{"formula": "KSrCO3F", "sg": "P-6m2", "case": "-1% biaxial strain in the (0001) plane", "experiment": "unstrained KSrCO3F (P-6m2): optical gap = 6.36 eV (single crystal, UV transmission cut-off wavelength)", "xc": "WC", "calculated bandgap [eV]": 4.2}
{"formula": "delta-titanium nitride", "experiment": "volume = 9.51 Å³/atom (diffraction)", "xc": "DFT-r2SCAN", "mean atomic volume [Å³ per atom]": 9}